DFT results

formula & symmetry & system & functional & remark & result & experimental value \\
\hline
tetragonal Sc$_4$CS$_3$ & No. 139 & - & r2SCAN & - & a 5.091 Å; c-axis lattice parameter 10.26 Å; crystallographic density D$_x$ 3.597 g/cm3; ⟨d$_{NN}$⟩ 2.429 Å & - \\
monoclinic WN & No. 8 & - & PBEsol & - & room-temperature resistivity 24.0 micro-ohm cm & - \\
beta-HfBaP$_2$O$_8$ & - & - & DD-PBE0 & - & calculated minimum direct band gap 8.184 eV & - \\
ScAg4Al & F-43m & on the lattice of ScCu4Al & PBEsol & without LO-TO splitting & highest optical phonon frequency at Γ 507 cm^-1 & - \\
tetragonal TlNa$_2$PSe$_4$ & No. 121 & 4 GPa & HSE12s & - & calculated minimum direct band gap 2.784 eV & - \\
trigonal AlGaN$_2$ & No. 156 & - & GLLB-SC & - & directionally averaged hole effective mass (harmonic mean) 0.920 mₑ & - \\
AuPd2In & P4/mmm & - & r2SCAN & - & room-temperature resistivity 10.3 micro-ohm cm & - \\
triclinic GaHgBr$_4$ & No. 2 & 4.5 GPa & GW (G₀W₀@r²SCAN) & - & calculated minimum direct band gap 4.065 eV & - \\
Hf2NbZn & P4/mmm & - & r2SCAN & - & mean density of states in a window of roughly ±0.2 eV centred on E$_F$ 1.091 states/eV per atom; average band velocity magnitude at E$_F$ 3.637 10⁵ m/s; direction-averaged Drude plasma frequency 5.077 eV; Drude ħω_p (ab-plane component) 5.691 eV; ρ$_{0λ}$ averaged over transport directions 8.791 10⁻¹⁶ Ω m²; (ρλ)_ab 7.030 10⁻¹⁶ Ω m² & - \\
orthorhombic RhW$_3$ & No. 71 & - & PBEsol+DMFT & - & calculated band gap 0.00 eV & - \\
D019 WCo3 & P63/mmc & +3% biaxial strain in the (10-10) plane, other dimensions held & r²SCAN+rVV10 & - & mean density of states in a window of roughly ±0.2 eV centred on E$_F$ 0.512 states/eV per atom; spin polarisation of the electronic states near the Fermi level 7.09 %; maximum site-projected spin moment 0.970 Bohr magnetons & - \\
KAgSbCl6 & C2 & - & LDA & doubtful: it relaxed to a cell whose proportions differ from the given one's by over 8% & enthalpy of formation -1.10 eV per atom & - \\
rhombohedral AlIn$_3$Zn$_2$O$_8$ & No. 166 & - & HSE06 & - & calculated band gap 3.34 eV & - \\
orthorhombic Pt$_3$Ni & No. 47 & keeping the NiCu$_3$ lattice & PBEsol & without LO-TO splitting & highest optical phonon frequency at Γ 366 cm^-1 & - \\
trigonal GaAl$_2$N$_2$As & No. 156 & - & r2SCAN & - & crystallographic density D$_x$ 4.531 g/cm3; ⟨d$_{NN}$⟩ 2.006 Å; a 3.328 Å; c-axis lattice parameter 8.661 Å; average distance from the Al site to the atoms in its nearest-neighbour shell 1.980 Å & - \\
SrAl2P2 & R-3m & on the lattice of SrIn2P2 & PET-OMat-S (machine-learned potential) & without LO-TO splitting & highest optical phonon frequency at Γ 376 cm^-1 & - \\
monoclinic Zn$_2$Be$_2$TeS$_3$ & No. 8 & - & HLE17 & - & conduction-band effective mass 0.32 mₑ & - \\
tetragonal SnHf$_2$ & No. 140 & keeping the Hf$_2$Ge lattice & r2SCAN & - & ⟨d$_{NN}$⟩ 2.729 Å; average nearest-neighbor distance at the 10-coordinate Sn site 2.805 Å & - \\
tetragonal Ga$_2$VF$_4$ & No. 139 & - & MACE-MPA-0 (machine-learned potential) & - & bulk modulus 47 GPa & - \\
orthorhombic NiCu$_3$ & No. 25 & - & HSE06 & - & calculated band gap 0.00 eV & Cu0.75Ni0.25 (alloy, Fm-3m): band gap 0 eV (metallic, no gap) \\
tetragonal MgCaSe$_2$ & No. 123 & - & PBEsol & - & stiffness matrix element C13 25.05 GPa; stiffness matrix element C33 121.0 GPa; stiffness matrix element C44 30.47 GPa; Poisson's ratio (Hill) 0.233; speed of sound (longitudinal, polycrystalline) 5.157 km s⁻¹; S-wave velocity of the polycrystalline material 3.045 km s⁻¹ & - \\
fct PtFe & - & keeping the RuPt lattice & PBEsol & - & net magnetic moment μ 1.62 Bohr magnetons per atom & unstrained PtFe (P4/mmm): net moment 1.7 μB/atom \\
C54 TiGe$_2$ & - & +1% (001) biaxial strain & HSE06 & - & volume 15.9 Å³ per atom & unstrained TiGe2 (Fddd): volume 15.97 Å³/atom (diffraction) \\
tetragonal HgCd$_2$MgTe$_4$ & No. 111 & 4 GPa & HSE06 & - & volume 32.1 Å³ per atom & - \\